Simulation summary

Mo₃P [I4̄2m, #121], [100] axis strained uniaxially by -0.8%
functional: MACE-MPA-0 (machine-learned potential)
total energy per atom referenced to zero strain: 0.417 meV/atom
uniaxial stress σ (positive in tension): -1.183 GPa

WS₃ [Pm3̄m, #221]
functional: PBEsol
electronic density of states near the Fermi level (within about 0.2 eV): 0.624 states/eV per atom

VZrN₂Cl [F222, #22]
functional: HSE06
largest local spin magnetic moment μ_spin: 1.452 μ_B

Bi₂FeAlO₆ [C2/m, #12]
functional: PBE+U
remark: doubtful
magnetic moment: 0.50 Bohr magnetons per atom

HfZr₂WC₄ [Cm, #8]
functional: PBEsol
min. C–1NN distance: 2.208 Å
distance from carbon to the furthest atom in its first coordination sphere: 2.339 Å

MnHg [Pm3̄m, #221], in the unit cell of MnZn
functional: MS2
magnetic moment: 1.50 Bohr magnetons per atom

BaSr₂O₃ [P3̄m1, #164]
functional: r²SCAN
cell volume per atom: 18.5 A^3/atom

tetrataenite (NiFe), +0.5% (001) biaxial strain
functional: CHGNet 0.3.0 (machine-learned potential)
remark: without LO-TO splitting
highest Γ-point phonon frequency: 155 cm-1

Cd4BeZnSe2Te4 [P3m1]
functional: PBEsol
mass per unit volume: 5.698 g/cm³
average nearest-neighbor distance ⟨dNN⟩: 2.587 Å
cell parameter a: 4.330 Å
lattice parameter c: 21.40 Å
⟨dNN⟩ (Be site, 4-fold coordination): 2.464 Å

Fe₃Sn [P6₃/mmc, #194], alternating spin-up and spin-down (0001) planes
functional: PBEsol
cell volume per atom: 13.1 A^3/atom
experiment: Fe3Sn (P63/mmc): volume = 13.98 Å³/atom (diffraction)

L21 Ni₂MnSn, +1.6% (111) biaxial strain
functional: PBEsol
cell volume per atom: 13.5 A^3/atom
experiment: unstrained Ni2MnSn (Fm-3m): volume = 13.91 Å³/atom (diffraction)

WMoSe₂Te₂ [P6̄m2, #187], (0001) in-plane biaxial strain of +2.4%, no out-of-plane cell relaxation
functional: PBEsol0
calculated band-gap energy: 1.56 eV